Crystal & Symmetry & System & Method & Remark & Result & observed \\
\hline
B20 cobalt monogermanide & P2$_{1}$3 & neutral $\mathrm{Vac_{Co}}$ defect, 32-atom cell, Co-rich growth conditions & SevenNet-l3i5 (machine-learned potential) & - & defect formation energy 0.7 eV & - \\
SnGeSiN$_{4}$ & Pm & $\mathrm{Sb_{Ge}}$ defect (site 1 of 2), 1 out of 4 & DFT (PBE) & - & lattice constant a 8.359 Å; lattice constant b 3.191 Å; lattice constant c 8.248 Å; mean distance from the doped site to its 4 nearest neighbours 2.051 Å; change in volume per atom 2.675 % & - \\
ordered Al$_{0.25}$In$_{0.75}$As & P$\bar{4}$3m & - & PET-OMAD-S (machine-learned potential) & - & energy of formation -0.2 eV/atom & - \\
nickel monosilicide (NiSi) & - & (001)-oriented film, ca. 9 Å thick, outermost nickel exchanged for iron & DFT-LDA & doubtful & work function 4.8 eV & - \\
manganese nickel sulfide (MnNiS$_{2}$) & R$\bar{3}$m & (10$\bar{1}$0) slab, 4.8 Å slab & PET-OMat-S (machine-learned potential) & - & surface energy 0.0 J/m2 & - \\
rhombohedral bismuth & - & - & DFT (PBE) & doubtful & density of states within about 0.2 eV of the Fermi level 0.046 states/eV per atom & - \\
sodium aluminum phosphide (Na$_{3}$AlP$_{2}$) & C2/c & neutral $\mathrm{Vac_{Na}}$ defect (6-fold site), 24-atom supercell, referenced to the pure elements & optB86b-vdW & doubtful: it includes the strain energy of another functional's geometry & defect formation energy 1.8 eV & - \\
HfZr2TiS6O2 & C2 & - & DFT (PBEsol) & - & mean distance from O to its 3 nearest neighbours 2.317 Å; mean distance from S to its 3 nearest neighbours 2.500 Å & - \\
Sc4Ir7Si6 & Im-3m & Al substituting for Si, 1 in 12 & DFT (PBEsol) & - & density of states within about 0.4 eV of the Fermi level 0.450 states/eV per atom & - \\
zinc blende gallium phosphide & F$\bar{4}$3m & - & CHGNet 0.3.0 (machine-learned potential) & - & volume 21 Å³/atom & volume 20.24 Å³/atom (diffraction) \\
copper(I) chloride (CuCl) & - & (110)-oriented film, ca. 9 Å thick, outermost chlorine exchanged for fluorine & HSE06 hybrid DFT & - & theoretical band gap 2.1 eV & - \\
Pt$_{3}$NiGeSi$_{3}$ & Pm & $\mathrm{Ga_{Si}}$ defect (next to 2 Ge, 1 Ni and 5 Pt), 1 out of 12 & DFT (PBEsol) & - & lattice constant a 5.491 Å; lattice constant b 3.563 Å; lattice constant c 5.930 Å; mean distance from the doped site to its 8 nearest neighbours 2.630 Å; change in volume per atom 0.343 % & - \\
ordered In$_{0.4}$Ga$_{0.4}$Al$_{0.2}$As & Imm2 & - & DFT (PBE) & doubtful: it includes the strain energy of another functional's geometry & energy of formation -0.3 eV/atom & - \\
silver (Ag) & - & (0001)-oriented film, approximately 14 Å thick & PW91 & - & density of states within about 0.2 eV of the Fermi level 0.304 states/eV per atom & - \\
scandium niobium silicide (ScNbSi$_{2}$) & Pmc2$_{1}$ & (010) slab, 15.6 Å slab & DFT (PBE) & - & density of states within about 0.2 eV of the Fermi level 0.555 states/eV per atom & - \\
ordered Ba$_{0.5}$Sr$_{0.5}$Zr$_{0.5}$Ti$_{0.5}$O$_{3}$ & F$\bar{4}$3m & - & DFT (PBEsol) & - & energy of formation -3.3 eV/atom & - \\
manganese iron telluride (MnFeTe$_{2}$) & P$\bar{3}$m1 & (10$\bar{1}$0) slab, 14.1 Å slab & DFT-LDA & doubtful: it includes the strain energy of another functional's geometry & surface energy 0.9 J/m2 & - \\
cobalt gold silicide (CoAuSi$_{2}$) & Pmn2$_{1}$ & (100) slab, 5.2 Å slab & r²SCAN+rVV10 & - & work function 4.7 eV & - \\
ordered In$_{0.5}$Ga$_{0.5}$Se & P4/mmm & neutral $\mathrm{Ga_{In}}$ defect, 32 atoms per supercell & DFT (PBEsol) & - & density of states within about 0.4 eV of the Fermi level 0.392 states/eV per atom & - \\
MnP-type nickel germanide(001) surface & - & 11.5 Å slab & DFT (PBEsol) & - & mean distance to the nearest neighbour 2.331 Å; distance between the film's outermost nuclei 10.28 Å; shortest distance between two atoms 2.316 Å & - \\
niobium molybdenum selenide (NbMoSe$_{4}$) & P$\bar{6}$m2 & - & r²SCAN+rVV10 & doubtful & density of states within about 0.4 eV of the Fermi level 0.369 states/eV per atom & - \\
hafnium zirconium niobium sulfide (HfZrNbS$_{6}$) & Cm & - & PBE+D3(BJ) & - & density of states within about 0.2 eV of the Fermi level 0.335 states/eV per atom & - \\
MgAl2 & - & (0001) film, about 7 Å thick ({111} on the underlying cubic axes), with In for the outermost Al & DFT (PBEsol) & doubtful & work function 3.8 eV & - \\
Sc2Ge2Te5 & P-3m1 & neutral Ge vacancy, 36-atom cell & rev-vdW-DF2 & - & mean outward shift of the defect site's first shell of neighbours -0.014 Å; largest shift of a host atom 0.293 Å & - \\
ordered Si$_{0.5}$Ge$_{0.5}$(11$\bar{2}$0) surface & P3m1 & 8.0 Å film with H-terminated surfaces & DFT (PBE) & - & surface energy relative to the bulk and H2 molecules 0.222 J/m² & - \\
ZnSnSb2 & I-42d & (110) surface, 8.8 Å film & SCAN & - & ionization energy 4.6 eV & - \\
NaSbSeTe & R3m & - & DFT (PBEsol) & - & lattice constant a 4.219 Å; lattice constant c 21.79 Å & - \\
hafnium tantalum silicide (HfTa$_{2}$Si$_{6}$) & C222 & (001) slab, 6.6 Å slab & DFT (PBEsol) & - & work function 4.2 eV & - \\
BeGeAs$_{2}$ & R3m & $\mathrm{Sb_{Ge}}$ defect, 1 out of 7 & DFT (PBE) & - & lattice constant a 3.894 Å; lattice constant c 19.05 Å; mean distance from the doped site to its 4 nearest neighbours 2.672 Å; change in volume per atom 2.141 % & - \\
strontium titanium iron oxide (Sr$_{2}$TiFeO$_{6}$) & Fm$\bar{3}$m & $\mathrm{Ba_{Sr}}$ defect, 1 out of 8 & DFT (PBEsol) & doubtful & substitution energy 0.4 eV & - \\
orthorhombic tungsten ditelluride & - & $\mathrm{I_{Te}}$ defect (site 3 of 4), 1 out of 16 & r²SCAN+rVV10 & doubtful: it includes the strain energy of another functional's geometry & substitution energy 0.3 eV & - \\
cesium hexafluoroplatinate(IV) (Cs$_{2}$PtF$_{6}$) & Fm$\bar{3}$m & neutral $\mathrm{Vac_{Pt}}$ defect, 36 atoms per supercell & DFT (PBEsol) & - & mean outward shift of the defect site's first shell of neighbours -0.062 Å; largest shift of a host atom 1.526 Å & - \\